Relaxed structures from a DFT study of 2H-MoTe2 (P63/mmc) with N on 2.08% of the Te sites (5.4×10²⁰ cm⁻³); bulk layered crystal, periodic array of neutral dopants, at the undoped r2SCAN+rVV10 lattice

They can include metastable forms, forms that only their symmetry keeps from distorting, and reference structures, such as a clean host or a free molecule. Many lattices were held, and may come from another functional.

A doped cell (24 Mo, 1 N and 47 Te atoms, net moment 0.6 μB), relaxed in r2SCAN+rVV10 on the undoped crystal's lattice:
72
Lattice="0 12.2706 0 -10.6266 6.1353 0 0 0 14.1809" pbc="T T T"
Te -3.545 4.088 1.763
Te -0.002 4.103 1.763
Te -8.844 7.147 1.763
Te -5.313 7.156 1.766
Te -1.774 7.156 1.766
Te -7.085 10.224 1.763
Te -3.544 10.221 1.766
Te -0.002 10.221 1.763
Te -8.856 13.292 1.767
Te -5.316 13.291 1.767
Te -1.786 13.283 1.763
Te -7.086 16.356 1.766
Mo -0.002 2.043 3.538
Mo -5.314 5.11 3.564
Mo -1.775 5.11 3.564
Mo -7.085 8.18 3.564
Mo -3.544 8.178 3.565
Mo -0.002 8.179 3.564
Mo -8.855 11.245 3.564
Mo -5.316 11.245 3.564
Mo -1.772 11.244 3.564
Mo -7.086 14.313 3.566
Mo -3.545 14.315 3.564
Mo -8.858 17.379 3.564
Te -1.761 1.026 5.35
Te -3.542 4.086 5.361
Te -0.002 4.074 5.351
Te -8.869 7.162 5.35
Te -5.318 7.156 5.36
Te -1.772 7.152 5.36
Te -7.088 10.222 5.361
Te -3.542 10.225 5.36
Te -0.002 10.226 5.361
Te -8.858 13.288 5.36
Te -5.312 13.292 5.36
Te -7.088 16.36 5.36
Te -3.438 2.033 8.846
Te -1.705 5.035 8.846
Te -5.304 5.111 8.792
Te -8.893 5.211 8.846
Te -7.185 8.17 8.846
Te -3.541 8.183 8.809
Te -8.917 11.17 8.847
Te -5.32 11.246 8.793
Te -1.731 11.346 8.846
Te -10.625 14.328 8.793
Te -7.083 14.319 8.809
N -10.623 8.183 9.83
Mo -7.069 4.11 10.596
Mo -3.544 4.095 10.606
Mo -5.319 7.14 10.596
Mo -1.748 7.165 10.596
Mo -7.079 10.231 10.609
Mo -3.554 10.245 10.596
Mo -8.875 13.3 10.597
Mo -5.304 13.276 10.596
Mo -10.625 16.36 10.609
Mo -1.561 1.145 10.67
Mo -9.06 7.28 10.672
Mo -10.624 9.989 10.671
Te -3.521 2.037 12.388
Te -8.853 5.138 12.389
Te -5.311 5.115 12.407
Te -1.75 5.105 12.388
Te -7.101 8.172 12.389
Te -3.541 8.183 12.378
Te -8.873 11.241 12.389
Te -5.311 11.251 12.408
Te -1.77 11.273 12.389
Te -10.625 14.319 12.408
Te -7.082 14.319 12.378
Te -10.625 8.183 12.756
